| Formula | Space group | System | experiment | Method | Result |
|---|---|---|---|---|---|
| CaAl4O7 | Pnma, No. 62 | - | CaAl4O7 (C2/c): volume = 12.32 Å³/atom (diffraction) | r2SCAN | average volume per atom 14 Å³/atom |
| CaY2Te4 | C2/m | temperature: 300 | - | HSE06 | phonon thermal conductivity along c at 300 K from Boltzmann transport calculations with the HSE06 hybrid functional 2.48 W/mK |
| CdZn3S4 | P-43m, No. 215 | - | - | r2SCAN+rVV10 | average volume per atom 21 Å³/atom |
| CuIn2AsTe2 | Cc, No. 9 | - | - | HSE06 | average volume per atom 30 Å³/atom |